compound	space group	system	theory	remark	result	measured
ZrSi3O8	P3, #143	under 1.5 GPa	WC	-	theoretical band-gap energy 5.37 eV	-
ordered GaSe0.5S0.5	P-6m2, #187	-	LDA	-	bulk modulus 35 GPa	-
ordered TiS1.5Se0.5	P3m1, #156	under biaxial strain of +1.5% in the (0001) plane	r2SCAN+rVV10	doubtful	mean density of states in a window of roughly ±0.2 eV centred on EF 0.122 states/eV per atom	-
AuInSSe	P3m1, #156	-	PBE+D3(BJ)	-	ΔEf -0.20 eV per atom	-
SnSe2	-	2D slab, both in-plane lattice constants changed by +2%	PBE	-	electron affinity (EA) 5.36 eV	-
TaMo3S4Se4	P3m1	+1% biaxial strain in the (0001) plane	GFN1-xTB (tight binding)	doubtful: it relaxed to a cell whose proportions differ from the given one's by over 8%	theoretical band-gap energy 0.00 eV	-
Mg2Pb	P-3m1	-	LAK	doubtful	average electron speed at the Fermi level 10.15 10⁵ m/s	-
La3Tl	Pm-3m	+1.2% biaxial strain in the (001) plane	CHGNet 0.3.0 (machine-learned potential)	-	cell volume per atom 32.9 Å3/atom	unstrained La3Tl (Pm-3m): volume = 32.39 Å³/atom (diffraction)
BiIn2SbTe6	R3m	+2% biaxial strain in the (001) plane, other dimensions held	PBE+D3(BJ)	-	strain energy 7.172 meV/atom; average in-plane normal stress (+ tensile, − compressive) 1.753 GPa	-
ordered WSe0.75Te1.25	Pm, #6	under biaxial strain of +1% in the (001) plane	PBE+D3(BJ)	-	mean density of states in a window of roughly ±0.4 eV centred on EF 0.277 states/eV per atom; strain energy 2.630 meV/atom; average in-plane normal stress (+ tensile, − compressive) 1.907 GPa	-
Co3NiSi8	Pm-3m	-1.5% biaxial strain in the (110) plane	PBE	doubtful	mean density of states in a window of roughly ±0.4 eV centred on EF 0.291 states/eV per atom	-
SbCrO3	P4mm	at 6 GPa	SevenNet-0 (machine-learned potential)	-	cell volume per atom 11.7 Å3/atom	-